DFT results

Calculations on NbTi₂W₃N₆ (space group P3m1) (under an applied pressure of 10 GPa) with r2SCAN yield a lattice constant a of 2.842 Å, a lattice constant c of 16.83 Å, a density of 11.62 g/cm³, a mean distance to the nearest neighbour of 2.146 Å, a shortest distance from Ti to its first shell of neighbours of 2.107 Å and a longest distance from Ti to its first shell of neighbours of 2.110 Å.
With PBE, we obtain for CoNi3Ge2Si2 (space group Pm) (-1.5% biaxial strain in the (001) plane) a lattice constant a of 5.231 Å, a lattice constant b of 3.265 Å, a lattice constant c of 5.924 Å, a density of 7.162 g/cm³, a mean distance to the nearest neighbour of 2.303 Å and a shortest distance from Ge to its first shell of neighbours of 2.318 Å.
Calculations on K₂NaCl₃ (space group P3̄m1) with PBE yield a lattice constant a of 4.330 Å, a lattice constant c of 10.71 Å, a density of 1.983 g/cm³, a mean distance to the nearest neighbour of 3.040 Å, a shortest distance from K to its first shell of neighbours of 3.143 Å and a longest distance from K to its first shell of neighbours of 3.143 Å.
With PBEsol, we obtain for TiMo₂SnS₈ (space group C2/m) (uniaxially strained by +1.5% along [100]) a lattice constant a of 11.62 Å, a lattice constant b of 6.446 Å, a lattice constant c of 7.378 Å, a density of 4.316 g/cm³, a mean distance to the nearest neighbour of 2.418 Å and a shortest distance from Mo to its first shell of neighbours of 2.394 Å.
With PBEsol, we obtain for LaPt₂Si (space group R3̄m) (uniaxially strained by +2% along [112̄0]) a lattice constant a of 4.193 Å, a lattice constant c of 15.55 Å, a density of 11.57 g/cm³, a mean distance to the nearest neighbour of 2.634 Å, a shortest distance from La to its first shell of neighbours of 3.092 Å and a longest distance from La to its first shell of neighbours of 3.565 Å.
With PBE+U, we obtain for Li₂MnNiF₇ (space group Imma) a lattice constant a of 7.159 Å, a lattice constant b of 10.24 Å and a lattice constant c of 7.163 Å.
With PBEsol, we obtain for Cr₃MnSe₄ (space group P2/m) (uniaxially strained by +2.4% along [100]) a lattice constant a of 6.037 Å, a lattice constant b of 3.557 Å, a lattice constant c of 6.166 Å, a density of 6.606 g/cm³, a mean distance to the nearest neighbour of 2.532 Å and a shortest distance from Se to its first shell of neighbours of 2.511 Å.
Calculations on LiAu2Sb2 (space group I4/mmm) with PBE yield a lattice constant a of 4.637 Å, a density of 8.317 g/cm³, a mean distance to the nearest neighbour of 2.953 Å, a shortest distance from Au to its first shell of neighbours of 2.797 Å and a longest distance from Au to its first shell of neighbours of 2.797 Å.
Calculations on a nanosheet of W₂S₃Se with LDA yield a lattice constant a of 3.161 Å, a lattice constant b of 5.469 Å, a mean distance to the nearest neighbour of 2.408 Å and a height between the outermost atoms of 3.281 Å.
Calculations on Al₃B₅N₈ (space group Imm2) with PBE+D3(BJ) yield a lattice constant a of 2.706 Å, a lattice constant b of 26.86 Å, a lattice constant c of 4.601 Å, a density of 2.454 g/cm³ and a mean distance to the nearest neighbour of 1.567 Å.
Calculations on HfNbN₂ (space group Imma) (under an applied pressure of 2.5 GPa) with PBEsol yield a lattice constant a of 6.258 Å, a lattice constant b of 8.844 Å, a lattice constant c of 6.257 Å, a density of 11.49 g/cm³, a mean distance to the nearest neighbour of 2.203 Å and a shortest distance from Nb to its first shell of neighbours of 2.211 Å.
With r2SCAN, we obtain for Sr₂ZrTiO₆ (space group I4/m) (uniaxially strained by +0.5% along [001]) a lattice constant a of 5.634 Å, a lattice constant c of 8.145 Å, a density of 5.270 g/cm³, a mean distance to the nearest neighbour of 2.108 Å, a shortest distance from Ti to its first shell of neighbours of 1.961 Å and a longest distance from Ti to its first shell of neighbours of 1.980 Å.
With PBEsol, we obtain for MnFe2Si (space group Fm-3m) (-2% uniaxial strain along [111]) a lattice constant a of 5.500 Å, a density of 7.776 g/cm³, a mean distance to the nearest neighbour of 2.340 Å, a shortest distance from Si to its first shell of neighbours of 2.336 Å, a longest distance from Si to its first shell of neighbours of 2.397 Å and a mean transverse strain of 0.442 %. In experiments on unstrained MnFe2Si (L2_1 full Heusler, Fm-3m), a = 5.663 Å (300 K, powder XRD).
With PBE+D3(BJ), we obtain for LiScS2 (space group P3m1) a lattice constant a of 3.927 Å, a lattice constant c of 18.27 Å, a density of 2.369 g/cm³, a mean distance to the nearest neighbour of 2.393 Å, a shortest distance from S to its first shell of neighbours of 2.307 Å and a longest distance from S to its first shell of neighbours of 2.779 Å.
With PBE+U, we obtain for RbCo₂Ta₃O₁₀ (space group P4/mmm) a lattice constant a of 3.948 Å and a lattice constant c of 15.04 Å.
Calculations on Dy₃NiAlS₇ (space group P6₃) with PBE yield a lattice constant a of 9.541 Å and a lattice constant c of 6.164 Å.
With PBE, we obtain for Nb7Co6 (space group R-3m) a lattice constant a of 4.971 Å, a lattice constant c of 26.05 Å, a density of 8.971 g/cm³, a mean distance to the nearest neighbour of 2.544 Å, a shortest distance from Co to its first shell of neighbours of 2.426 Å and a longest distance from Co to its first shell of neighbours of 3.013 Å.
Calculations on P₂O₃ (space group Pccn) with PBEsol (remark: doubtful) yield a lattice constant a of 4.584 Å and a lattice constant b of 13.10 Å.
With PBEsol, we obtain for CaPbTi₂O₆ (space group P4mm) a lattice constant a of 3.851 Å, a lattice constant c of 8.111 Å, a density of 6.059 g/cm³ and a mean distance to the nearest neighbour of 1.994 Å.
With rev-vdW-DF2, we obtain for GeBi₂Sb₂I₂ (space group R3̄m) (-2.4% (0001) biaxial strain) a lattice constant a of 4.269 Å, a lattice constant c of 43.36 Å, a density of 7.191 g/cm³, a mean distance to the nearest neighbour of 3.078 Å, a shortest distance from Ge to its first shell of neighbours of 2.956 Å and a longest distance from Ge to its first shell of neighbours of 2.956 Å.
With r2SCAN, we obtain for TaGeSi (space group Fdd2) (uniaxially strained by +1.5% along [100]) a lattice constant a of 4.939 Å, a lattice constant b of 8.673 Å, a lattice constant c of 8.702 Å, a density of 10.04 g/cm³, a mean distance to the nearest neighbour of 2.570 Å and a shortest distance from Si to its first shell of neighbours of 2.539 Å.
Calculations on W₂MoSi₆ (space group Fmmm) with PBEsol yield a lattice constant a of 4.526 Å, a lattice constant b of 7.820 Å, a lattice constant c of 13.58 Å, a density of 8.736 g/cm³, a mean distance to the nearest neighbour of 2.591 Å and a shortest distance from Mo to its first shell of neighbours of 2.603 Å.
Calculations on Mo₃Nb₃Al₂C₄ (space group P3̄m1) with PBE yield a lattice constant a of 3.081 Å, a lattice constant c of 18.91 Å, a density of 7.140 g/cm³, a mean distance to the nearest neighbour of 2.262 Å, a shortest distance from Al to its first shell of neighbours of 2.801 Å and a longest distance from Al to its first shell of neighbours of 3.081 Å.
With PBE, we obtain for HfTiO4 (space group P21/m) a lattice constant a of 6.085 Å, a lattice constant b of 3.637 Å, a lattice constant c of 6.932 Å, a density of 6.770 g/cm³, a mean distance to the nearest neighbour of 1.911 Å and a β of the conventional cell of 111.8 °. Experiment gives HfTiO4 (Pbcn) a density of 7.21 g/cm³.
With PBE, we obtain for BaCaCu2O4 (space group Amm2) (at 2 GPa) a lattice constant a of 3.993 Å, a lattice constant b of 3.678 Å, a lattice constant c of 16.25 Å, a density of 5.126 g/cm³, a mean distance to the nearest neighbour of 2.054 Å and a shortest distance from Ca to its first shell of neighbours of 2.446 Å.
With PBE, we obtain for Ru2CoNiSi8 (space group R3m) a lattice constant a of 3.831 Å, a lattice constant c of 39.91 Å, a density of 5.346 g/cm³ and a mean distance to the nearest neighbour of 2.367 Å.
With PBE+D3(BJ), we obtain for W4Se7Te (space group P3m1) (-3.6% biaxial strain in the (0001) plane) a lattice constant a of 3.186 Å, a lattice constant c of 26.20 Å, a density of 10.21 g/cm³, a mean distance to the nearest neighbour of 2.532 Å, a shortest distance from Se to its first shell of neighbours of 2.511 Å and a longest distance from Se to its first shell of neighbours of 2.519 Å.
Calculations on Ba₂BiTaO₆ (space group Amm2) with PBEsol yield a lattice constant a of 8.311 Å, a lattice constant b of 6.292 Å, a lattice constant c of 6.382 Å, a density of 7.568 g/cm³, a mean distance to the nearest neighbour of 2.148 Å and a shortest distance from Bi to another atom of 2.235 Å.
With PBE+U, we obtain for Cs₂Mn₄O₉ (space group I4̄2d) a lattice constant a of 5.889 Å and a lattice constant c of 30.00 Å.
With PBE, we obtain for B2 NiMn (space group Pm3̄m) a lattice constant a of 2.921 Å, a density of 7.574 g/cm³, a mean distance to the nearest neighbour of 2.529 Å, a shortest distance from Mn to its first shell of neighbours of 2.529 Å and a longest distance from Mn to its first shell of neighbours of 2.529 Å. As measured, it has a = 2.98 Å (diffraction).
With PBEsol, we obtain for Ti₂CSi (space group R3̄m) (+1.6% (0001) biaxial strain) a lattice constant a of 3.075 Å, a lattice constant c of 19.11 Å, a density of 4.325 g/cm³, a mean distance to the nearest neighbour of 2.262 Å, a shortest distance from Si to its first shell of neighbours of 2.699 Å and a longest distance from Si to its first shell of neighbours of 3.075 Å.
Calculations on In₃P₂As (space group P3m1) (-2% (0001) biaxial strain) with LDA yield a lattice constant a of 4.070 Å, a lattice constant c of 20.74 Å, a density of 5.371 g/cm³, a mean distance to the nearest neighbour of 2.518 Å, a shortest distance from In to its first shell of neighbours of 2.505 Å and a longest distance from In to its first shell of neighbours of 2.600 Å.